Task: estimate the LDA result for CdZnSSe [P3m1, No. 156].
Answer: calculated band-gap energy 0.31 eV
As measured, Cd0.5Zn0.5S0.5Se0.5 (wurtzite, P63mc) has a band gap of 2.45 eV (film, 300 K, optical transmission).

Task: estimate the PBE result for the (112̄0) surface plane of Nb₂CN [P3m1, No. 156] (d_slab = 9.9 Å).
Answer: E_surf 1.41 J/m^2

Task: estimate the LDA result for SbNi₂AlO₆ [R3, No. 146].
Answer: maximum site-projected spin moment 1.410 μ_B

Task: estimate the HSE06 result for a neutral P vacancy in B2NP [R3m] (28-atom cell).
Answer: calculated widest DOS gap near the Fermi level EF 1.591 eV, calculated E_LUMO − E_HOMO 1.591 eV, total magnetic moment per cell 1 μ_B and maximum site-projected spin moment 0.380 μ_B

Task: estimate the PBEsol result for AuCu₃Sn₄ [C2/m, No. 12].
Answer: mean atomic volume 19.3 A^3/atom

Task: estimate the PBE result for the (110) surface plane of zincblende ZnSe (d_slab = 4.0 Å).
Answer: E_vac − E_CBM 3.30 eV
In experiments on it, the electron affinity is 4.12 eV ((110) face, photoemission ionisation energy minus band gap).

Task: estimate the PET-OMAD-S (machine-learned potential) result for the (110) surface plane of OsRuAl₄ [C2/m, No. 12] (d_slab = 8.8 Å).
Answer: E_surf 2.36 J/m^2

Q: What does PW91 give for the (101) surface plane of tetragonal TlSe (d_slab = 10.8 Å)?
A: The ionisation energy is 4.88 eV.

Task: estimate the MACE-MPA-0 (machine-learned potential) result for ScCu2InO4 [C2/m].
Answer: frequency of the lowest Γ-point optical mode (negative values denote imaginary frequencies) 80.60 cm⁻¹

Q: What does PBE give for a neutral Hg vacancy in A15 Ti3Hg [Pm-3n] (32-atom cell)?
A: The density of states within about 0.4 eV of the Fermi energy is 1.259 states/eV per atom.

Task: estimate the PBEsol result for Sc₂GaN₃ [I4/mmm, No. 139].
Answer: a 3.126 angstrom, unit-cell edge length c 13.15 angstrom, mass density 5.210 g/cc, average nearest-neighbor distance ⟨dNN⟩ 2.153 angstrom and avg. distance from Ga to its 6 NNs 2.193 angstrom

Q: What does r2SCAN give for a substitutional vanadium impurity at the Sn site in Cd₂Sn₂GeO₈ [P1̄, No. 2] (on 1 of 4 sublattice sites)?
A: The a is 3.098 angstrom, the b lattice parameter is 7.226 angstrom, the unit-cell edge length c is 8.162 angstrom, the average nearest-neighbor distance at the 6-coordinate dopant site is 1.971 angstrom and the per-atom volume change ΔV/V0 is -2.533 %.

Q: What does r2SCAN give for the (100) surface of Cd [I4/mmm] (13.4 Å film)?
A: The calculated band-gap energy is 0.00 eV.
As measured, bulk Cd (phase not stated) has a band gap of 0 eV (metallic, no gap).

Q: What does PBEsol give for the (001) surface plane of SiGe [Pmma, No. 51] (d_slab = 22.4 Å, hydrogen termination)?
A: The ionisation energy is 4.52 eV.

Q: What does PBE give for Fe_{Sn} in cassiterite (SnO₂) (on 1 of 8 sublattice sites) (remark: doubtful: the moment doesn't fit the electron count, so bands are partly filled on this k-mesh)?
A: The total magnetic moment per cell is 2.667 μ_B and the maximum site-projected spin moment is 2.292 μ_B.

Task: estimate the PBEsol result for Al₆Co₂Ni [P3̄1m, No. 162].
Answer: mass density 4.665 g/cc, average nearest-neighbor distance ⟨dNN⟩ 2.438 angstrom, a 4.789 angstrom, unit-cell edge length c 6.066 angstrom, avg. distance from Ni to its 6 NNs 2.447 angstrom and avg. distance from Co to its 6 NNs 2.437 angstrom

Task: estimate the r2SCAN result for La substituting for Sr in SrPd5 [P6/mmm] (1 in 6).
Answer: density of states within about 0.4 eV of the Fermi energy 0.788 states/eV per atom

Q: What does LDA give for Cs3Sb2Br9 [P-3m1]?
A: The calculated band-gap energy is 1.76 eV.
As measured, it has an optical gap of 2.66 eV (powder, exciton absorption peak).

Task: estimate the HSE06@PBE result for a 2D sheet of berndtite (SnS₂) [P3̄m1, No. 164] (layer count 2).
Answer: calculated band-gap energy 2.30 eV
In experiments on SnS2 (P-3m1), the band gap is 2.27 eV (monolayer).

Q: What does PET-OMat-S+D3(BJ) (machine-learned potential) give for BiSbSe2Te [R3m]?
A: The frequency of the lowest Γ-point optical mode (negative values denote imaginary frequencies) is 48.17 cm⁻¹.

Q: What does r2SCAN give for the (101̄0) surface plane of PtAu [R3̄m, No. 166] (d_slab = 4.1 Å) (remark: doubtful: it includes the strain energy of another functional's geometry)?
A: The E_surf is 1.44 J/m^2.

Task: estimate the LDA result for a neutral O vacancy (next to 1 Hf and 3 Sn) in HfSnO4 [P21/m] (24-atom cell, from the pure elements).
Answer: energy of formation 4.81 eV

Task: estimate the LDA result for a 2D sheet of HfSSe [P2₁/m, No. 11] (layer count 3).
Answer: E_vac − E_CBM 5.37 eV

Q: What does rev-vdW-DF2 give for neutral Fᵢ in GeSb₂Se₂Te₂ [R3m, No. 160] (28-atom supercell, elemental reference states)?
A: The energy of formation is -2.23 eV.